DFT results

Crystal & Space group & System & Theory & Remark & Result & measured \\
\hline
Al₂NiTa & P4/mmm & - & DFT-PBEsol & - & lowest zone-center optical phonon frequency (negative if imaginary) 128.3 cm-1; basal-plane ρ_e-ph at 300 K 14.47 uOhm cm; c-axis resistivity due to electron-phonon scattering at 300 K 21.88 uOhm cm; electron-phonon mass enhancement parameter λ 0.352; electronic MFP λ_e (T = 300 K) 8.571 nm & - \\
CuBe₅ & F4̄3m & - & DFT-HSE06 & - & bulk modulus K 130 GPa & - \\
HfTlCsF₆ & P312 & - & DFT-PBEsol & without LO-TO splitting & ω_max(Γ) 565 cm-1 & - \\
ZnRh₂Si & P4/mmm & - & SCAN & - & V/N 13 Å^3/atom & - \\
Sr2TlTaO6 & Fm-3m & - & DFT-r2SCAN & - & ρ_calc 7.597 g cm⁻³; mean nearest-neighbour distance 2.184 Å; unit cell dimension a 8.311 Å; average nearest-neighbor distance at the 12-coordinate Sr site 2.940 Å & - \\
AlGa₂Sb₃ & Cmc2₁ & - & DFT-r2SCAN & - & E_form -0.2 eV atom⁻¹ & - \\
Ag₂MgSiS₄ & I4̄2m & constrained to the MgAg₂GeS₄ lattice & r2SCAN+D3(BJ) & - & calculated min. direct gap 2.026 eV & - \\
Ga₅Rh₄Ru & P4/mmm & - & DFT-HSE06 & - & E_form -0.9 eV atom⁻¹ & - \\
TiGa₂MgO₆ & R3 & - & DFT-PBEsol & - & E_form -2.4 eV atom⁻¹ & - \\
CdPbCaO₂Br₂ & Cm & - & DFT-r2SCAN & - & E_form -1.8 eV atom⁻¹ & - \\
ordered BaAgBiSe₀.₅S₂.₅ & Pm & - & SCAN+rVV10 & doubtful & hole effective mass m_h* harmonically averaged over directions 1.647 m₀ & - \\
Pd₄Mo & I4/m & under biaxial strain of +1% in the (001) plane & MEAM (force field) & without LO-TO splitting & ω_max(Γ) 219 cm-1 & - \\
SnLiNaO₃ & C2 & - & AM05 & doubtful & hole effective mass m_h* harmonically averaged over directions 2.758 m₀ & - \\
Sc₂Te & P3̄m1 & - & DFT-r2SCAN & - & density of states N(E) averaged over approximately E_F ± 0.2 eV 1.490 states/eV per atom; avg. Fermi velocity v_F 1.896 10⁵ m/s; Drude plasma energy ħω_p averaged over directions 2.542 eV; basal-plane Drude plasma energy ħω_p 2.522 eV; intraband plasma frequency ω_p (E ∥ c) 2.581 eV; (ρλ)_avg over directions 16.63 10⁻¹⁶ Ω m² & - \\
Pb2SnSTe2 & Imm2 & - & DFT-r2SCAN & - & V/N 32 Å^3/atom & - \\
Mg₂GeO₄ & Cmc2₁ & - & DFT-HSE06 & - & calculated min. direct gap 5.399 eV & Mg2GeO4 (spinel, Fd-3m): optical gap = 5.1 eV (film, spectroscopic ellipsometry) \\
CaRbAs & P4/nmm & - & PBEsol+D3 & - & V/N 34 Å^3/atom & - \\
NaBVO₄ & I4̄ & - & DFT-PBEsol & - & E_form -2.3 eV atom⁻¹ & - \\
Sc2N & P-3m1 & - & vdW-DF-cx & without LO-TO splitting & ω_max(Γ) 466 cm-1 & - \\
ordered Ba₀.₅Ca₀.₅As & P6̄m2 & - & DFT-r2SCAN & doubtful: the gap is so narrow that the bands may be inverted & hole effective mass m_h* harmonically averaged over directions 0.686 m₀ & - \\
GaCo₂Fe & Fm3̄m & -0.75% uniaxial strain parallel to [111] & SCAN+rVV10 & - & magnetic moment 1.3 μB/atom & unstrained GaCo2Fe (Fm-3m): saturation moment per atom = 1.292 μB \\
Pt₂HfMg & Fm3̄m & - & DFT-r2SCAN & - & calculated bandgap energy 0.0 eV & - \\
BeNaAs & P6̄m2 & - & DFT-PBEsol & - & E_form -0.4 eV atom⁻¹ & - \\
Na₂SiSO₆ & R3 & - & r2SCAN+D3(BJ) & - & calculated bandgap energy 5.0 eV & - \\